DFT results

| formula | space group | functional | result | observed |
|---|---|---|---|---|
| GdAsO$_{3}$ | Pnma | HSE06 | calculated minimum direct band gap 4.29 eV | - |
| InGaSb2 | I-42d | HSE06+D3 | calculated minimum direct band gap 0.83 eV; calculated band gap with SOC 0.58 eV; ρ$_{calc}$ 5.86 g/cm³; energy above the convex hull of competing phases 6 meV atom⁻¹ | Ga0.5In0.5Sb (alloy, F-43m): band gap 0.43 eV, band gap 0.34 eV |
| TaNCl$_{2}$ | C2/m | HSE06 | calculated minimum direct band gap 3.21 eV; calculated band gap with SOC 3.20 eV | - |
| CuMgHgInTe$_{4}$ | I$\bar{4}$ | HSE06 | calculated minimum direct band gap 1.27 eV; calculated band gap with SOC 1.01 eV; ρ$_{calc}$ 5.84 g/cm³; energy above the convex hull of competing phases 12 meV atom⁻¹ | - |
| Li$_{4}$Ba$_{3}$Si$_{2}$N$_{6}$ | C2/m | HSE06 | calculated minimum direct band gap 2.70 eV | - |
| BaPdSe | P2$_{1}$3 | HSE06 | calculated minimum direct band gap 1.67 eV; calculated band gap with SOC 1.15 eV | - |
| BaMg$_{2}$Sb$_{2}$ | P$\bar{3}$m1 | HSE06 | calculated minimum direct band gap 2.11 eV; calculated band gap with SOC 1.14 eV | - |
| Mg$_{3}$MoO$_{6}$ | R3 | HSE06 | calculated minimum direct band gap 4.02 eV | - |
| HfSiO$_{4}$ | I4$_{1}$/amd | HSE06 | calculated minimum direct band gap 7.68 eV; calculated band gap with SOC 7.28 eV | HfSiO4 (amorphous): band gap 6.0 eV |
| Al2LuO6Y | Ibca | HSE06 | calculated minimum direct band gap 6.25 eV; calculated band gap with SOC 6.16 eV | - |
| CaAu(BF4)F6 | R-3 | HSE06 | calculated minimum direct band gap 4.25 eV | - |
| half-Heusler TiPtGe | - | HSE06 | calculated minimum direct band gap 2.55 eV | - |
| ordered Mg$_{0.5}$Zn$_{0.5}$I$_{2}$ | Pnma | HSE06 | calculated minimum direct band gap 3.54 eV | - |
| CsAlTe$_{2}$ | C2/c | HSE06 | calculated minimum direct band gap 3.08 eV; calculated band gap with SOC 2.76 eV | - |
| TaCu$_{3}$Po$_{4}$ | P$\bar{4}$3m | HSE06 | calculated minimum direct band gap 1.98 eV; calculated band gap with SOC 1.02 eV | - |
| RbIn$_{4}$As$_{3}$S$_{2}$ | P$\bar{4}$m2 | r2SCAN+rVV10 | calculated minimum direct band gap 0.62 eV | - |
| CuAu-ordered CuInS$_{2}$ | - | HSE06 | calculated minimum direct band gap 1.13 eV; calculated band gap with SOC 1.12 eV | CuInS2 (chalcopyrite, I-42d): band gap 1.5 eV; CuInS2 (phase not stated): band gap 1.55 eV (77 K) |
| BaPb$_{2}$F$_{6}$ | Pnma | r2SCAN+U | calculated minimum direct band gap 5.14 eV | - |
| Li$_{4}$Ca$_{2}$Si$_{2}$S$_{3}$ | R$\bar{3}$m | HSE06 | calculated minimum direct band gap 2.40 eV | - |
| Bi$_{2}$SCl$_{4}$ | I4/mcm | HSE06 | calculated minimum direct band gap 1.71 eV; calculated band gap with SOC 1.23 eV | - |
| Cs2SiAs2 | Ibam | HSE06 | calculated minimum direct band gap 2.23 eV; calculated band gap with SOC 1.78 eV | - |
| LiCu$_{2}$Cd$_{4}$Ga$_{3}$S$_{10}$ | C2 | HSE06 | calculated minimum direct band gap 2.14 eV; calculated band gap with SOC 2.13 eV | - |
| MgSnN2 | P-4m2 | HSE06 | calculated minimum direct band gap 2.02 eV; calculated band gap with SOC 2.01 eV | MgSnN2 (alloy, Fm-3m): band gap 2.3 eV |
| Mg$_{2}$V$_{2}$O$_{7}$ | C2/c | HSE06 | calculated minimum direct band gap 4.85 eV | - |
| Cs$_{2}$Mg$_{2}$(NH$_{2}$)Br$_{5}$ | Amm2 | HSE06 | calculated minimum direct band gap 5.27 eV; calculated band gap with SOC 5.19 eV | - |
| ZnGaAl$_{2}$SiN$_{5}$ | P2$_{1}$ | HSE06 | calculated minimum direct band gap 4.85 eV; calculated band gap with SOC 4.84 eV; ρ$_{calc}$ 4.53 g/cm³; energy above the convex hull of competing phases 9 meV atom⁻¹ | - |
| B1 CaSe | - | r2SCAN+rVV10 | calculated minimum direct band gap 3.41 eV | smallest direct gap 4.9 eV |
| (NH$_{4}$)$_{3}$NaSn$_{4}$F$_{12}$ | P1 | HSE06 | calculated minimum direct band gap 4.86 eV; calculated band gap with SOC 4.85 eV | - |
| Bi$_{2}$Ge$_{3}$O$_{9}$ | P6$_{3}$/m | r2SCANh | calculated minimum direct band gap 4.56 eV; ρ$_{calc}$ 6.19 g/cm³; energy above the convex hull of competing phases 20 meV atom⁻¹ | - |
| CaO$_{2}$ | C2/c | HSE06 | calculated minimum direct band gap 5.51 eV; ρ$_{calc}$ 3.22 g/cm³; energy above the convex hull of competing phases 19 meV atom⁻¹ | CaO2 (I4/mmm): density 3.23 g/cm³ |
| Ba$_{12}$H$_{5}$I$_{12}$F$_{7}$ | P222 | HSE06 | calculated minimum direct band gap 4.68 eV; calculated band gap with SOC 4.54 eV; ρ$_{calc}$ 5.18 g/cm³; energy above the convex hull of competing phases 1 meV atom⁻¹ | - |
| Li$_{2}$BeO$_{2}$ | Ibam | HSE06 | calculated minimum direct band gap 7.53 eV | - |